First-principles data

compound & symmetry & case & measured & theory & remark & result \\
\hline
MnP-type IrSi(0 1 1) surface & - & sites: 2 & - & RPA, on RPBE's structures & - & RPA adsorption energy of CO -1.02 eV \\
EuIr$_{4}$B$_{4}$ (europium iridium boride) & P4$_{2}$/n, no. 86 & - & - & DFT-r2SCAN & - & volumetric mass density 13.80 g/cm3; energy relative to competing phases -24 meV atom⁻¹; crystal binding energy relative to isolated atoms 6.74 eV/atom; total DOS at the Fermi energy 0.63 per eV per atom \\
Ca$_{3}$Si$_{4}$B$_{12}$ & Cmmm, no. 65 & - & - & DFT-r2SCAN & - & volume per atom 12.7 Å^3/atom \\
BeSi$_{4}$O$_{9}$ & P4$_{2}$, no. 77 & - & - & DFT-r2SCAN & - & calculated E$_{gap}$ 5.98 eV \\
Al$_{2}$WO$_{6}$ (aluminum tungsten oxide) & P4$_{2}$/mnm, no. 136 & (1 0 1) face & - & DFT-r2SCAN & - & surface energy 1.19 J/m^2 \\
Al$_{2}$SiCN$_{2}$ & Cmc2$_{1}$, no. 36 & - & - & DFT-HSE06 & - & calculated E$_{gap}$ 4.47 eV \\
CuSb (copper antimonide) & P6$_{3}$/mmc, no. 194 & (10$\bar{1}$0) face & - & DFT-PBEsol & - & surface energy 0.63 J/m^2 \\
MgGa$_{2}$GeP$_{4}$ & I$\bar{4}$, no. 82 & - & - & DFT-r2SCAN & - & bulk elastic modulus 79 GPa \\
Ba(O$_{2}$)$_{2}$ & R$\bar{3}$m, no. 166 & - & - & r2SCAN+rVV10 & - & energy relative to competing phases 21 meV atom⁻¹; total DOS at the Fermi energy 0.20 per eV per atom \\
Na$_{4}$Mg$_{2}$Sn$_{6}$B$_{9}$N$_{9}$Se$_{16}$ & P$\bar{6}$m2, no. 187 & - & - & DFT-HSE06 & - & calculated E$_{gap}$ 1.18 eV \\
La$_{4}$GaTe$_{3}$ (lanthanum gallium telluride) & Pm$\bar{3}$m, no. 221 & (1 0 0) face & - & RPBE & on the La2GaTe side of (100), next to Ga and La & E$_{a}$(N$_{2}$(g) dissociative adsorption, RPBE) 0.70 eV; dissociative chemisorption energy of N$_{2}$ with fragments on neighbouring sites at the RPBE level -1.84 eV \\
GeO2 & R-3 & - & GeO2 (rutile, P42/mnm): band gap 4.6 eV (single crystal, spectroscopic ellipsometry) & DFT-r2SCAN & - & calculated E$_{gap}$ 4.45 eV \\
PbTiO3 & R-3 & - & PbTiO3 (tetragonal perovskite, P4mm): bulk modulus 85.7 GPa (X-ray diffraction) & DFT-r2SCAN & - & bulk elastic modulus 33 GPa \\
K2O2 & Cmce & - & formation enthalpy -495.8 kJ/mol (298 K) & DFT-r2SCAN & - & ΔE$_{f}$ -1.18 eV/atom \\
D019 WIr$_{3}$ & - & - & volume 14.35 Å³/atom (diffraction) & DFT-r2SCAN & - & volume per atom 14.4 Å^3/atom \\
B2 RhAl & Pm$\bar{3}$m, no. 221 & - & - & r2SCAN, from the Fermi surface & - & mean free-carrier plasma frequency ω$_{pl}$ 4.98 eV \\
Ag$_{2}$BiCu$_{4}$O$_{8}$ (silver bismuth copper oxide) & I4/mmm, no. 139 & - & - & DFT-r2SCAN & - & largest atom-resolved magnetic moment 0.46 Bohr magnetons; volume magnetization μ$_{0M}$ 0.06 T; magnitude of the spin polarization at the Fermi level 32 %; ferromagnetic stabilization energy relative to the lowest competing magnetic order -34 meV per magnetic atom \\
Cu$_{2}$Al$_{2}$Si$_{5}$Se$_{6}$S$_{4}$ & C2, no. 5 & - & - & r2SCAN+rVV10 & - & net spin moment 0.00 Bohr magnetons per atom \\
LiCuHgHfO4 & P2/m & Ni on Cu's site & - & the study of a defect (r2SCAN, along one configuration coordinate) & - & RT width of the acceptor PL band 0.47 eV; defect Huang-Rhys factor S 9.3 \\
Fe$_{2}$CoAs (iron cobalt arsenide) & F$\bar{4}$3m, no. 216 & - & - & DFT-r2SCAN & - & volumetric mass density 8.77 g/cm3; energy relative to competing phases 167 meV atom⁻¹; crystal binding energy relative to isolated atoms 4.25 eV/atom; total DOS at the Fermi energy 0.34 per eV per atom \\
MgZnO2 & Pna21 & - & - & DFT-r2SCAN & - & volumetric mass density 4.28 g/cm3; energy relative to competing phases 52 meV atom⁻¹; crystal binding energy relative to isolated atoms 4.46 eV/atom \\
cubic N$_{2}$O$_{4}$ & - & - & density 1.979 g/cm³ (solid, 78 K) & r2SCAN+rVV10 & - & volumetric mass density 2.09 g/cm3; energy relative to competing phases -65 meV atom⁻¹; crystal binding energy relative to isolated atoms 3.73 eV/atom \\
Ga$_{3}$O$_{3}$N(01$\bar{1}$2) surface & R$\bar{3}$m, no. 166 & - & - & DFT-r2SCAN & - & surface energy 1.48 J/m^2 \\
LiCuGaAlS4 & I-4 & - & - & DFT-r2SCAN & - & ΔE$_{f}$ -1.08 eV/atom \\
intermetallic NbMnCo(0 1 3) surface & Imma, no. 74 & - & - & DFT-r2SCAN & - & surface energy 2.48 J/m^2 \\
Hg5Zr11N7 & R3m & (0001) surface & - & DFT-r2SCAN & - & H$_{2}$O adsorption energy ΔE$_{ads}$ in the molecular state from r2SCAN -0.27 eV \\
ordered Na$_{0.5}$Li$_{0.5}$Zn$_{2}$Ta$_{2}$F$_{15}$ & P2/c, no. 13 & - & - & DFT-r2SCAN & - & ΔE$_{f}$ -3.18 eV/atom \\
GdTaO$_{4}$ (gadolinium tantalum oxide) & C2/c, no. 15 & - & - & DFT-HSE06 & - & calculated min. direct gap 5.83 eV \\
Tc3Ni & P63/mmc & - & - & DFT-r2SCAN & - & volumetric mass density 11.10 g/cm3; energy relative to competing phases -62 meV atom⁻¹; crystal binding energy relative to isolated atoms 5.98 eV/atom; total DOS at the Fermi energy 0.51 per eV per atom \\
intermetallic TaZnGa$_{2}$ & P4/mmm, no. 123 & - & - & DFT-PBEsol & - & G-modulus 51 GPa; modulus of elasticity 136 GPa \\
NiPt & P4/mmm & - & Ni0.5Pt0.5 (alloy, Fm-3m): ordered moment 0.28 μB (for Ni, magnetic diffuse neutron scattering), saturation moment per atom 0.22 μB (average moment per atom) & DFT-r2SCAN & the magnetic order is undecided & largest atom-resolved magnetic moment 1.04 Bohr magnetons; volume magnetization μ$_{0M}$ 0.55 T; magnitude of the spin polarization at the Fermi level 65 %; ferromagnetic stabilization energy relative to the lowest competing magnetic order 4 meV per magnetic atom \\
MgBe$_{2}$Te$_{3}$ (magnesium beryllium telluride) & Cc, no. 9 & - & - & r2SCAN+rVV10 & - & volume per atom 25.7 Å^3/atom \\